a tetragonal yttrium tantalate(100) slab [I-4m2, #119] (6.0 Å slab) was studied in revPBE, where its ionization potential (IP) equals 5.24 eV. In the lab, SiO2 (amorphous) shows an electron affinity of 0.9 eV (298 K). The (0001) surface of low quartz (silica) (11.0 Å slab) was studied in HSE06@PBE, where its electron affinity χ equals 4.22 eV. Within DFT-PBEsol, a (0001) film of La (about 12 Å thick, with Sm for the outermost La) is found to have a magnetic moment of 3.53 Bohr magnetons per atom. A sheet of monoclinic MoWS3Se [Pm, #6] (2 ML) was studied in PBE+D3(BJ), where its energy of cleavage equals 0.58 J m-2. monoclinic MoW2S3Se3 [Cm, #8] was studied in DFT (LDA) (remark: doubtful), where its CBM effective mass equals 0.54 m_0. A (111) film of intermetallic Ni3Fe (≈8 Å thick, Ni → Pt substitution at the outermost Ni sites) was studied in DFT-PBEsol, where its magnetic moment equals 1.06 Bohr magnetons per atom. Within rev-vdW-DF2, orthorhombic SnGeSe2 [Pmn21, #31] is found to have a volume per atom of 25.3 Å³ per atom. The (100) surface of Ag2CuSn [Pmmn] (7.1 Å film) was studied in DFT-PBE, where its average nearest-neighbor distance ⟨dNN⟩ equals 2.862 Å, its film thickness (nucleus to nucleus) equals 5.022 Å and its shortest nearest-neighbor distance equals 2.803 Å. Within HSE06@PBE, a sheet of monoclinic Sn2SeTe [P21/m, #11] (1-layer) is found to have a calculated energy band gap of 1.27 eV. Within DFT-PBE, substitutional In in beta-tin silicon (on 1 of 48 sublattice sites) is found to have a D(E) averaged from about 0.4 eV below to about 0.4 eV above EF of 0.373 states/eV per atom. As measured, bulk LiAsSe2 (Cc) has a band gap of 1.11 eV (powder). The (010) surface of LiAsSe2 [Cc] (8.1 Å film) was studied in PBE0@PBE, where its calculated energy band gap equals 1.97 eV. Within PBE+D3(BJ), a neutral S-on-Mo antisite defect (site 3 of 3) in orthorhombic molybdenum rhenium sulfide Mo3ReS8 [Pmm2, #25] (supercell of 24 atoms) is found to have an average outward breathing displacement of the defect's nearest neighbours of 0.025 Å and a greatest distance moved by any host atom of 0.056 Å. Within DFT (LDA), a rhombohedral indium aluminum oxide InAlO3(11-20) slab [R3c, #161] (7.7 Å slab) is found to have an ionization potential (IP) of 6.86 eV. orthorhombic intermetallic Fe5Ni [Cmmm, #65] was studied in MACE-MPA-0 (machine-learned potential), where its incompressibility equals 181 GPa. Within DFT-PBE, the (100) surface of CuAl6 [C2/m] (8.9 Å film) (remark: doubtful) is found to have a D(E) averaged from about 0.2 eV below to about 0.2 eV above EF of 0.353 states/eV per atom. rhombohedral TiVCN [R3m, #160] was studied in PET-OMat-S (machine-learned potential), where its volume per atom equals 9.4 Å³ per atom. In experiments on bulk CdSe (zincblende, F-43m), the band gap is 1.67 eV. a zinc-blende cadmium selenide(110) slab [F-43m, #216] (10.8 Å slab) was studied in GLLB-SC, where its calculated energy band gap equals 2.40 eV. The (11-20) surface of sudburyite (palladium antimonide) (8.1 Å slab) was studied in DFT (LDA), where its E_surf equals 1.03 J m-2. Within DFT (LDA), a trigonal SiSn(11-20) slab [P3m1, #156] (8.5 Å film with H-terminated surfaces) (remark: doubtful: it includes the strain energy of another functional's geometry) is found to have a surface energy γ relative to the bulk crystal and gas-phase H2 of -0.026 J m-2. Within PET-OMat-S (machine-learned potential), orthorhombic Pt3SiGe [Cmcm, #63] is found to have a modulus of rigidity (Hill average) of 53.48 GPa, an E_VRH of 145.8 GPa, a max. Γ phonon freq. (computed cell) of 357.6 cm⁻¹, a mixing energy relative to Pt3Ge2 and Pt3Si2 in the Cmcm structure of -13.52 meV per atom, a Poisson's ratio (Voigt–Reuss–Hill average) of 0.363 and a longitudinal wave speed cL in a polycrystal of 4.167 km/s. Within DFT-PBEsol, Pd substituting for Ag (site 2 of 3) in AuAg5 [P-3m1] (1 in 20) is found to have a lattice constant a of 2.868 Å, a c-axis length of 13.99 Å, an average bond length at the dopant site (12 nearest neighbors) of 2.853 Å and a change in cell volume per atom of -0.578 %. Within DFT-PBE, Ba2ZrPbO6 [P4/mmm] is found to have a volume per atom of 15.7 Å³ per atom. orthorhombic Cd4S3Te [Amm2, #38] was studied in DFT-PBE, where its lattice constant a equals 4.319 Å, its b-axis length equals 8.646 Å and its c-axis length equals 12.19 Å. Within PET-OMat-S+D3(BJ) (machine-learned potential), monoclinic SnGeBi4Te8 [Cm, #8] is found to have an E_form of -0.21 eV/atom.